Computed values

DFT (PBEsol) gives B2 TiAu (remark: doubtful) a density of states within about 0.2 eV of the Fermi energy of 1.344 states/eV per atom.

r2SCAN meta-GGA gives Ba6MgPbO2 [Fm-3m] (+1% biaxial strain in the (001) plane) a density of states within about 0.2 eV of the Fermi energy of 0.873 states/eV per atom, a strain energy of 0.992 meV per atom and a half-trace of the in-plane stress tensor (compression negative) of 0.465 GPa.

MGGAC predicts that YRu₃AlBi [P6̄m2, #187] has a density of states within about 0.2 eV of the Fermi energy of 0.821 states/eV per atom, a DOS spin polarization near EF of -34.43 % and a highest spin magnetic moment among all atomic sites of 0.623 Bohr magnetons.

GAM gives TaW₅Mo [Fmm2, #42] a density of states within about 0.2 eV of the Fermi energy of 0.393 states/eV per atom.

vdW-DF2 gives bcc phosphorus a density of states within about 0.2 eV of the Fermi energy of 0.605 states/eV per atom and a ⟨vF⟩ of 12.69 10⁵ m/s.

r2SCAN meta-GGA predicts that SrCd3Ga2 [P6/mmm] (on the lattice of SrAg3Ga2) has a density of states within about 0.2 eV of the Fermi energy of 0.272 states/eV per atom.

r2SCAN meta-GGA gives TaAu [P4/mmm, #123] a density of states within about 0.2 eV of the Fermi energy of 0.609 states/eV per atom, a ⟨vF⟩ of 6.724 10⁵ m/s, a Voigt–Reuss–Hill shear modulus of 80.01 GPa, a Young's modulus E in the Hill approximation of 213.2 GPa, an elastic stiffness c11 of 326.4 GPa and an elastic stiffness c12 of 133.1 GPa.

r2SCAN meta-GGA gives Ba2Zn2As2O [I4/mmm] a density of states within about 0.2 eV of the Fermi energy of 0.191 states/eV per atom.

r2SCAN meta-GGA gives beta-molybdenum monoboride (uniaxial strain ε = +1.6% along [010]) (remark: doubtful: the k-mesh, or the interpolation on it, may be too coarse) a density of states within about 0.2 eV of the Fermi energy of 0.447 states/eV per atom and a ⟨vF⟩ of 5.914 10⁵ m/s.

HSE06 hybrid DFT predicts that CoAg [R3̄m, #166] (under biaxial strain of +1.6% in the (0001) plane) (remark: doubtful: the cells may be in different spin or electronic states, so their differences needn't come from the stated change) has a density of states within about 0.2 eV of the Fermi energy of 0.278 states/eV per atom, a DOS spin polarization near EF of -19.56 % and a highest spin magnetic moment among all atomic sites of 1.945 Bohr magnetons.

DFT (PBEsol) predicts that CsReCl₆ [R3̄m, #166] (2 GPa) has a density of states within about 0.2 eV of the Fermi energy of 0.521 states/eV per atom, a DOS spin polarization near EF of 97.06 % and a highest spin magnetic moment among all atomic sites of 1.083 Bohr magnetons.

HSE06 hybrid DFT predicts that cobalt digermanide [P4₂/mnm, #136] (under biaxial strain of +3% in the (001) plane) has a density of states within about 0.2 eV of the Fermi energy of 0.345 states/eV per atom, a strain energy of 16.85 meV per atom and a half-trace of the in-plane stress tensor (compression negative) of 5.399 GPa.

HSE06 hybrid DFT gives NiCuIn₂ [P6̄m2, #187] a density of states within about 0.2 eV of the Fermi energy of 0.371 states/eV per atom.

DFT-LDA predicts that nickel monosilicide [P4/mmm, #123] has a density of states within about 0.2 eV of the Fermi energy of 0.425 states/eV per atom and a ⟨vF⟩ of 5.216 10⁵ m/s.

DFT (PBEsol) predicts that SnSbSe₂ [P2₁/m, #11] (under biaxial strain of -0.5% in the (001) plane) has a density of states within about 0.2 eV of the Fermi energy of 0.179 states/eV per atom, a strain energy of 0.211 meV per atom and a half-trace of the in-plane stress tensor (compression negative) of -0.220 GPa.

MS1 predicts that In₅NAs₂Sb₂ [R3m, #160] has a density of states within about 0.2 eV of the Fermi energy of 0.143 states/eV per atom.

optB88-vdW gives Ta₄AuC₂Sb [P6̄m2, #187] a density of states within about 0.2 eV of the Fermi energy of 0.305 states/eV per atom.

BEEF-vdW gives aluminum [R3̄m, #166] a density of states within about 0.2 eV of the Fermi energy of 0.412 states/eV per atom and a ⟨vF⟩ of 12.47 10⁵ m/s.

r2SCAN meta-GGA gives UAs2 [P4/nmm] a density of states within about 0.2 eV of the Fermi energy of 0.917 states/eV per atom, a DOS spin polarization near EF of 70.84 % and a highest spin magnetic moment among all atomic sites of 1.789 Bohr magnetons. In the lab, it shows an ordered moment of 1.61 μB (for U).

optPBE-vdW gives ScGe₂InTe₅ [P3m1, #156] a density of states within about 0.2 eV of the Fermi energy of 0.165 states/eV per atom.

DFT (PBEsol) gives FePd₂Se₂ [Ibam, #72] (uniaxial strain ε = -0.8% along [010]) a density of states within about 0.2 eV of the Fermi energy of 0.517 states/eV per atom, a highest spin magnetic moment among all atomic sites of 0.000 Bohr magnetons, a strain energy of 0.370 meV per atom and a stress along the uniaxial loading direction (positive for tension) of -1.291 GPa.

HSE06 hybrid DFT predicts that WTi₂Si₂C₅ [R3m, #160] has a density of states within about 0.2 eV of the Fermi energy of 0.193 states/eV per atom.

vdW-DF-C09 predicts that Pt₂Se₃ [R3̄m, #166] has a density of states within about 0.2 eV of the Fermi energy of 0.265 states/eV per atom.

DFT (PBEsol) gives Re₃Ru [Imm2, #44] (-3.6% uniaxial deformation along [001], cell otherwise fixed) a density of states within about 0.2 eV of the Fermi energy of 0.716 states/eV per atom, a ⟨vF⟩ of 5.171 10⁵ m/s, a strain energy of 42.01 meV per atom and a stress along the uniaxial loading direction (positive for tension) of -27.30 GPa.

r2SCAN meta-GGA gives Y₃PbC [Pm3̄m, #221] ((110)-plane biaxial strain: +1.6%, cell clamped out of plane) a density of states within about 0.2 eV of the Fermi energy of 0.476 states/eV per atom, a strain energy of 7.356 meV per atom and a half-trace of the in-plane stress tensor (compression negative) of 3.080 GPa.

DFT (PBEsol) predicts that ruthenium monosilicide [Pmmn, #59] has a density of states within about 0.2 eV of the Fermi energy of 0.507 states/eV per atom and a ⟨vF⟩ of 3.741 10⁵ m/s.

BLYP predicts that Hf₂PdN [Cmcm, #63] (uniaxial strain ε = +3% along [100]) has a density of states within about 0.2 eV of the Fermi energy of 0.645 states/eV per atom.

DFT-LDA predicts that Pt2Mo-type VNi2 [Immm] (+3% shear strain between [010] and [100]) has a density of states within about 0.2 eV of the Fermi energy of 0.812 states/eV per atom, a ⟨vF⟩ of 3.678 10⁵ m/s, a strain energy of 4.626 meV per atom and a shear component of the stress tensor of 4.670 GPa.

HSE12s predicts that Pd₃Au₂Ga₂ [C2/m, #12] (uniaxial strain ε = -2% along [001]) (remark: doubtful: the cells may differ in a second way, such as a distortion that only some of them made, so their differences needn't come from the stated change) has a density of states within about 0.2 eV of the Fermi energy of 0.264 states/eV per atom, a strain energy of -1.727 meV per atom and a stress along the uniaxial loading direction (positive for tension) of -0.665 GPa.

DFT (PBEsol) gives RuIrNi2Al4 [Pmm2] (+2.25% biaxial strain in the (001) plane, other dimensions held) a density of states within about 0.2 eV of the Fermi energy of 0.454 states/eV per atom, a strain energy of 17.74 meV per atom and a half-trace of the in-plane stress tensor (compression negative) of 9.594 GPa.

DFT (PBEsol) predicts that beta-MoGe2 [I4/mmm] (+3% uniaxial strain along [100]) has a density of states within about 0.2 eV of the Fermi energy of 0.246 states/eV per atom, a ⟨vF⟩ of 3.870 10⁵ m/s, a strain energy of 11.13 meV per atom and a stress along the uniaxial loading direction (positive for tension) of 8.020 GPa.

DFT (PBEsol) predicts that SmMn₂Sn₂ [I4/mmm, #139] has a density of states within about 0.2 eV of the Fermi energy of 2.718 states/eV per atom, a DOS spin polarization near EF of 78.80 % and a highest spin magnetic moment among all atomic sites of 5.678 Bohr magnetons.